Simulation summary

formula; space group; system; experiment; functional; remark; result
Si3H; P-3m1; sheet, 1 layer; -; WC; -; hole mass (harmonic mean over directions) 0.216 m_e
C₂O₆Ti; C222, no. 21; -; -; LAK; -; hole mass (harmonic mean over directions) 2.117 m_e
Cd₆HgSe₈Zn; P1, no. 1; -; -; DFT (PBEsol); -; "hole mass (harmonic mean over directions) 0.118 m_e; energy of mixing from Cd3ZnSe4 and Cd3HgSe4 in the Pc structure -0.436 meV/atom"
As₂CrCsTe₇; C2, no. 5; -; -; DFT (PBE); doubtful: the gap is so narrow that the bands may be inverted; hole mass (harmonic mean over directions) 2.027 m_e
HfGeSi4N8; R3m; -; -; GFN1-xTB (tight binding); -; "hole mass (harmonic mean over directions) 1.052 m_e; shear modulus (Hill average) 140.3 GPa; Young's modulus (Hill average) 342.1 GPa; elastic constant C11 403.8 GPa; elastic constant C12 91.31 GPa; elastic constant C13 115.5 GPa"
AlGaN₆Sr₆; P-6, no. 174; -; -; PBE+D3(BJ); -; hole mass (harmonic mean over directions) 1.453 m_e
HfSe₆Zr₂; R-3, no. 148; -; -; DFT (PBE); -; hole mass (harmonic mean over directions) 0.490 m_e
Hf₂S₆Ti; C2/m, no. 12; freestanding sheet, layer number N = 1; -; r2SCAN+D3(BJ); -; hole mass (harmonic mean over directions) 0.239 m_e
As₂N₅P; Cm, no. 8; -; -; optB88-vdW; -; hole mass (harmonic mean over directions) 1.510 m_e
CdS₃SeZn₃; R3m, no. 160; -; -; r2SCAN meta-GGA; -; hole mass (harmonic mean over directions) 0.409 m_e
WMoO6; P4cc; -; -; r2SCAN meta-GGA; doubtful; hole mass (harmonic mean over directions) 1.777 m_e
O₆SnTi₂; C222, no. 21; -; -; DFT (PBEsol); doubtful; hole mass (harmonic mean over directions) 2.763 m_e
tetragonal BaF₄Sn; -; -; -; SCAN; doubtful; hole mass (harmonic mean over directions) 2.128 m_e
Cl₉Cs₃PbSr₂; P-3m1, no. 164; -; -; DFT (PBEsol); doubtful; hole mass (harmonic mean over directions) 1.793 m_e
3R-S₂W; R3m, no. 160; -; S2W (single layer, P63/mmc): hole mass = 0.4 m_e (monolayer, film, 110 K, ARPES); PBE+D3(BJ); -; hole mass (harmonic mean over directions) 0.619 m_e
Na₂NbO₆Ta; R3, no. 146; -; -; DFT (PBE); doubtful; hole mass (harmonic mean over directions) 3.412 m_e
α-quartz GeO₂; P3₂21, no. 154; -; -; DFT-LDA; doubtful; hole mass (harmonic mean over directions) 4.934 m_e
B₄NP₃; P6₃mc, no. 186; -; -; PBE+D3(BJ); -; hole mass (harmonic mean over directions) 0.343 m_e
Cl₃Cs₂I₃Pb₂; Pmmm, no. 47; -; -; DFT (PBEsol); -; hole mass (harmonic mean over directions) 0.153 m_e
AlGa₂In₄N₈Sc; C2, no. 5; -; -; DFT-LDA; doubtful; hole mass (harmonic mean over directions) 0.473 m_e
AlGaIn₂O₆; R3, no. 146; -; -; DFT (PBE); doubtful; hole mass (harmonic mean over directions) 1.991 m_e
Al₄AsSb₃; P-43m, no. 215; -; -; r2SCAN meta-GGA; -; "hole mass (harmonic mean over directions) 0.207 m_e; shear modulus (Hill average) 34.83 GPa; Young's modulus (Hill average) 87.49 GPa; highest zone-centre vibration of the computed cell 357.7 cm⁻¹; energy of mixing from AlAs and AlSb in the F-43m structure 27.47 meV/atom"
Al₂As₃In₄P₃; Cm, no. 8; -; -; DFT (PBEsol); -; hole mass (harmonic mean over directions) 0.129 m_e
GeMg₂N₄Sn; Pc, no. 7; -; -; optB86b-vdW; -; hole mass (harmonic mean over directions) 0.531 m_e